{"compound": "TaIrCo2", "space_group": "P4/mmm", "method": "GGA-PBEsol", "calculated energy gap [eV]": 0.00}
{"compound": "PbFe2OS2", "space_group": "Pmmn", "system": "using the BaFe2OS2 cell parameters", "method": "GGA-PBEsol", "calculated energy gap [eV]": 0.00}
{"compound": "KLaIrO4", "space_group": "I4mm", "system": "+1.5% biaxial strain in the (110) plane", "method": "GGA-PBEsol", "calculated energy gap [eV]": 0.00}
{"compound": "GaBP2", "space_group": "P3m1", "method": "HSE06@PBE", "calculated energy gap [eV]": 1.02}
{"compound": "ordered PbTi0.5Hf0.5O3", "space_group": "Amm2", "system": "at p = 1.5 GPa", "method": "GGA-PBEsol", "calculated energy gap [eV]": 2.24}
{"compound": "wurtzite zinc monosulfide", "method": "PBE+D3(BJ)", "calculated energy gap [eV]": 2.18, "experiment": "band gap 3.91 eV (2H, 2 K, gap at Gamma)"}
{"compound": "TaVS5", "space_group": "I4mm", "system": "at 4 GPa", "method": "GGA-PBE", "calculated energy gap [eV]": 0.00}
{"compound": "ordered GaTe0.125Se0.875", "space_group": "P3m1", "system": "uniaxial strain ∥ [11-20]: +1.5%, transverse dimensions constant", "method": "PBE+D3(BJ)", "calculated energy gap [eV]": 0.44}
{"compound": "In3PAs2", "space_group": "Pmm2", "system": "+2% biaxial (001) strain at constant perpendicular cell length", "method": "r²SCAN", "remark": "doubtful: the gap is so narrow that the bands may be crossed or inverted", "calculated energy gap [eV]": 0.11, "experiment": "unstrained In3PAs2 (alloy, F-43m): band gap 0.7 eV (0 K, transmission edge and photoluminescence)"}
{"compound": "1T-stannic selenide", "space_group": "P-3m1", "method": "DFT-LDA", "calculated energy gap [eV]": 0.15, "experiment": "band gap 1.0 eV (CdI2 type (C6), indirect)"}
{"compound": "Pt4GePb", "space_group": "P-6m2", "method": "r²SCAN", "calculated energy gap [eV]": 0.00}
{"compound": "ordered Sc0.5In0.5N", "space_group": "R-3m", "system": "+1.2% biaxial strain parallel to (0001)", "method": "r²SCAN", "calculated energy gap [eV]": 2.37}
{"compound": "ordered WS1.5Se0.5", "space_group": "P3m1", "system": "at p = 4.5 GPa", "method": "PBE+D3(BJ)", "calculated energy gap [eV]": 0.59}
{"compound": "yttrium orthotantalate", "space_group": "Pmn2_1", "method": "r²SCAN", "calculated energy gap [eV]": 4.97, "experiment": "YTaO4 (P2/c): optical gap 5.1 eV (at an unstated temperature, from absorption and luminescence, on a powder)"}
{"compound": "Ti3Zn", "space_group": "Pmm2", "method": "GGA-PBEsol", "calculated energy gap [eV]": 0.00}
{"compound": "triiron tetraselenide", "space_group": "C2/m", "system": "+1.6% biaxial strain parallel to (010)", "method": "GGA-PBEsol", "calculated energy gap [eV]": 0.00, "experiment": "unstrained Fe3Se4 (C2/m): band gap 0 eV (metallic, no gap)"}